PBEsol predicts that titanium dioxide(B) (uniaxially strained by +2.4% along [010]) has a computed band gap Eg of 2.6 eV. In the lab, TiO2 (TiO2 (B), C2/m) shows a band gap of 3.0 eV (n-type).
PBE predicts that Mo5Ge3 [I4/mcm] has an average volume per atom of 15 A^3/atom.
PBE predicts that a two-dimensional (2D) nanosheet of Zr3Hf2S10 (in-plane εxx = εyy = -1.2%) has an E_strain of 3.268 meV atom⁻¹ and an average in-plane stress σ2D (+ tensile, − compressive) of -1.151 N/m.
PET-OMat-S (machine-learned potential) gives HgNi4Ge [P-6m2] (remark: without LO-TO splitting) a highest optical phonon frequency at Γ of 272 cm^-1.
PBEsol gives ZnCd3Se4 [P3m1] (under +4.5% shear between [11-20] and [1-100]) a hole effective mass (harmonic mean over directions) of 0.137 m0.
PBEsol gives WMo6 [Fmmm] (-2% biaxial strain in the (010) plane) a DOS within ~0.2 eV of EF of 0.567 states/eV per atom, an E_strain of 19.79 meV atom⁻¹ and an average of the two in-plane principal stresses (tension taken as positive) of -10.60 GPa.
PBE gives CuGaSSe [Cc] (-2.4% biaxial strain in the (100) plane) a hole effective mass (harmonic mean over directions) of 0.222 m0, an E_strain of 10.83 meV atom⁻¹ and an average of the two in-plane principal stresses (tension taken as positive) of -3.443 GPa.
PBE predicts that Sc2Ni2Sn [P4/mbm] (+0.75% uniaxial strain along [001]) has a cell length a of 7.097 Å, a c lattice constant of 3.429 Å, a volumetric mass density of 6.270 g/cm3, a ⟨dNN⟩ of 2.628 Å, a shortest Sc–neighbor distance in the first coordination shell of 2.688 Å and a maximum distance from Sc to its first-shell neighbors of 2.719 Å. Experiment gives unstrained Sc2Ni2Sn (P4/mbm) a = 7.093, c = 3.38 Å (diffraction).